Crystal & Space group & System & Functional & Magnetic moment [μB per atom] & experiment \\
\hline
FeCoPtNi & Pmmm & (001)-plane biaxial strain: +2% & LDA & 1.37 & unstrained Fe0.25Co0.25Ni0.25Pt0.25 (alloy, Fm-3m): saturation moment per atom 1.456 μB (50 K, isothermal magnetization curve) \\
CoAl & R-3m & - & r²SCAN & 0.67 & - \\
TiVCl$_{6}$ & P$\bar{3}$1m & +1.6% strain along [0001], no Poisson relaxation & vdW-DF-cx & 0.26 & - \\
tetrataenite (NiFe) & - & - & PBE & 1.58 & Fe0.5Ni0.5 (alloy, Fm-3m): saturation moment per atom 1.65 μB (magnetisation) \\
ScNi$_{5}$ & P6/mmm & - & r²SCAN & 0.32 & - \\
B2 TiCo & Pm$\bar{3}$m & -2.25% strain along [111], no Poisson relaxation & AM05 & 0.15 & - \\
CoBr$_{2}$ & - & atomically thin sheet, +1.5% equibiaxial in-plane strain & MS2 & 1.00 & - \\
La2Mn2O3Se2 & I4/mmm & -3% uniaxial strain along [100] & PBEsol & 0.00 & - \\
RbK2Co2O4 & F222, #22 & - & PBE+U & 0.00 & - \\
LiSrNiF$_{6}$ & P$\bar{3}$1c & - & r²SCAN & 0.33 & - \\
GdNi$_{8}$Si$_{3}$ & C2/c & - & PBE+U & 0.59 & - \\
Na$_{2}$CoV$_{2}$O$_{7}$ & P$\bar{4}$2$_{1}$m & - & PBE+U & 0.25 & - \\
cubic Sr$_{2}$NiWO$_{6}$ & Fm$\bar{3}$m & - & PBE0 & 0.20 & - \\
CrTi$_{6}$C$_{4}$Al & P$\bar{6}$m2 & (0001) biaxial strain, ε$_{∥}$ = +1%, ε$_{⊥}$ = 0 & PBE & 0.19 & - \\
Ba$_{2}$LuMn$_{3}$O$_{7}$ & Pmmm & - & PBE+U & 1.04 & - \\
VMoS$_{2}$Se$_{2}$ & P3m1 & at the lattice parameters of NbMoS$_{2}$Se$_{2}$ & PBE & 0.13 & - \\
MnTiO$_{3}$-II & - & external pressure of 4 GPa & TPSS & 0.00 & - \\
Fe$_{3}$Si & Pm$\bar{3}$n & - & WC & 1.59 & Fe3Si (D0_3, Fm-3m): saturation moment per atom 1.27 μB (6.5 K, bulk, prepared at 800 C) \\
TiNb$_{3}$Co$_{4}$ & P4/mmm & - & PW91 & 0.77 & - \\
VOBr & - & atomically thin sheet, +4% equibiaxial in-plane strain & revPBE & 0.67 & - \\
NaCrSe$_{2}$ & R$\bar{3}$m & +1.5% strain along [1$\bar{1}$00], no Poisson relaxation & LDA & 0.75 & unstrained NaCrSe2 (R-3m): saturation moment per atom 0.75 μB (single crystal, in a saturating field, 2 K, SQUID magnetometry) \\
MnNF & Pmn21 & - & PBEsol & 0.65 & - \\
TiCrO$_{4}$ & Pmn2$_{1}$ & under +1.5% shear between [010] and [001] & r²SCAN & 0.33 & - \\
BiFeO$_{3}$ & Pm$\bar{3}$m & - & PBEsol & 0.54 & BiFeO3 (perovskite): saturation moment per atom 0.01 μB (in a saturating field, 5 K, weak ferromagnetism of canted antiferromagnet, epitaxial film, SQUID magnetometry) \\